DFT results

formula	symmetry	case	theory	remark	result	observed
orthorhombic VWMoGe6	Fmm2, no. 42	-	DFT (r2SCAN)	-	lattice constant a 4.670 Å; lattice constant b 8.190 Å; lattice constant c 14.00 Å; density 9.505 g/cm³; mean distance to the nearest neighbour 2.660 Å; shortest distance between two atoms 2.649 Å	-
FeMn2S4	Cm	Zn substituting for Mn (6-fold site), 1 in 8	DFT (PBEsol)	doubtful	lattice constant a 11.86 Å; lattice constant b 6.758 Å; lattice constant c 6.817 Å; mean distance from the doped site to its 6 nearest neighbours 2.440 Å; change in volume per atom 0.926 %	-
tetragonal HfNi2Si2	P4/nmm, no. 129	-	DFT (r2SCAN)	-	lattice constant a 3.693 Å; lattice constant c 9.742 Å	-
LaBiO4	-	(001) film, about 10 Å thick (on the ordered crystal's own axes)	DFT (PBEsol)	-	lattice constant a 7.396 Å; lattice constant b 11.49 Å; mean distance to the nearest neighbour 2.135 Å; height between the outermost atoms 9.467 Å	-
Mn2ZnC	R-3m	-	DFT (PBEsol)	-	lattice constant a 2.805 Å; lattice constant c 18.74 Å; density 7.305 g/cm³; mean distance to the nearest neighbour 2.104 Å; shortest distance between two atoms 1.928 Å	-
rhombohedral Bi2Se3	-	Lu replacing Bi, 1 in 14	rVV10	-	lattice constant a 4.219 Å; lattice constant c 29.13 Å; mean distance from the doped site to its 6 nearest neighbours 2.873 Å; change in volume per atom -0.584 %	-
tetragonal RuPtNi2Al4	P4mm, no. 99	-	DFT (r2SCAN)	-	lattice constant a 3.006 Å; lattice constant c 11.34 Å	-
Au6Cu7	R-3m	-	DFT (r2SCAN)	-	lattice constant a 4.951 Å; lattice constant c 26.29 Å	-
CuFe2S3	Pnma	-	DFT (PBEsol)	doubtful: the run may have ended in a false, metastable or unconverged electronic or spin state	lattice constant a 5.857 Å; lattice constant b 9.597 Å; lattice constant c 6.247 Å	-
hexagonal TaW2	P63/mmc, no. 194	-	DFT (r2SCAN)	-	lattice constant a 5.277 Å; lattice constant c 8.613 Å; density 17.54 g/cm³; mean distance to the nearest neighbour 2.742 Å; mean distance from Ta to its 16 nearest neighbours 3.125 Å	-
cubic Na3N	Pm-3m, no. 221	O replacing N, 1 in 8	DFT (r2SCAN)	-	lattice constant a 4.697 Å; mean distance from the doped site to its 6 nearest neighbours 2.343 Å; change in volume per atom -0.787 %	-
Cd2HgZnSe4	Amm2	Sb substituting for Cd, 1 in 8	DFT (r2SCAN)	-	lattice constant a 4.228 Å; lattice constant b 8.559 Å; lattice constant c 12.33 Å; mean distance from the doped site to its 4 nearest neighbours 2.790 Å; change in volume per atom 1.753 %	-
Fe2Co19Pd9	P31m	close pair	DFT (r2SCAN)	-	lattice constant a 4.526 Å; lattice constant c 20.77 Å; shortest distance between the two Fe atoms 2.613 Å	-
trigonal Hf4ZrS2Se8	P3m1, no. 156	Lu replacing Hf (site 4 of 4), 1 in 12	r²SCAN+D3(BJ)	-	lattice constant a 3.745 Å; lattice constant c 30.41 Å; mean distance from the doped site to its 6 nearest neighbours 2.743 Å; change in volume per atom -0.254 %	-
tetragonal Sr2Mn3As2O2	I4/mmm, no. 139	-	DFT (PBEsol)	-	lattice constant a 3.899 Å; lattice constant c 18.43 Å; density 6.188 g/cm³; mean distance to the nearest neighbour 2.285 Å; shortest distance between two atoms 1.949 Å	a = 4.131, c = 18.738 Å (4 K, neutron powder diffraction)
rhombohedral KHS	R3m, no. 160	Na replacing K, 1 in 12	DFT (PBEsol)	-	lattice constant a 4.882 Å; lattice constant c 9.532 Å; mean distance from the doped site to its 3 nearest neighbours 2.679 Å; change in volume per atom -2.093 %	-
tetragonal Sr5O4	I4/m, no. 87	-	DFT (r2SCAN)	-	lattice constant a 8.326 Å; lattice constant c 5.235 Å; density 4.595 g/cm³; mean distance to the nearest neighbour 2.539 Å; shortest distance between two atoms 2.525 Å	-
Y2CuGa	-	(110)-oriented slab, about 7 Å thick	DFT (PBEsol)	-	lattice constant a 4.937 Å; lattice constant b 6.982 Å; mean distance to the nearest neighbour 2.925 Å; height between the outermost atoms 5.149 Å	-
hexagonal Ti5Si3	-	Ni replacing Ti (15-fold site), 1 in 20	DFT (r2SCAN)	-	lattice constant a 7.425 Å; lattice constant c 5.113 Å; mean distance from the doped site to its 15 nearest neighbours 2.964 Å; change in volume per atom -0.995 %	-
PbZnTe2	P3m1	-	HSE06+D3	-	lattice constant a 4.349 Å; lattice constant c 17.12 Å; density 6.248 g/cm³; mean distance to the nearest neighbour 2.775 Å; mean spacing of the layers 8.561 Å	-
W2Ru5Co	Amm2	Zr substituting for W (site 1 of 2), 1 in 8	DFT (r2SCAN)	-	lattice constant a 4.309 Å; lattice constant b 5.436 Å; lattice constant c 9.414 Å; mean distance from the doped site to its 12 nearest neighbours 2.747 Å; change in volume per atom 1.103 %	-
orthorhombic TiTaCo2Al4	Pmm2, no. 25	-	DFT (r2SCAN)	-	lattice constant a 2.888 Å; lattice constant b 4.322 Å; lattice constant c 8.970 Å	-
orthorhombic CuSiO3	Pmma, no. 51	vanadium replacing Si, 1 in 8	r²SCAN+rVV10	not the ground state; doubtful	lattice constant a 8.463 Å; lattice constant b 2.858 Å; lattice constant c 4.649 Å; mean distance from the doped site to its 4 nearest neighbours 1.771 Å; change in volume per atom 0.372 %	-
tetragonal ScFe4Si2	P42/mnm, no. 136	-	DFT (PBEsol)	-	lattice constant a 6.794 Å; lattice constant c 3.704 Å; density 6.302 g/cm³; mean distance to the nearest neighbour 2.346 Å; shortest distance between two atoms 2.283 Å	a = 6.947, c = 3.796 Å (ZrFe4Si2 type, X-ray diffraction)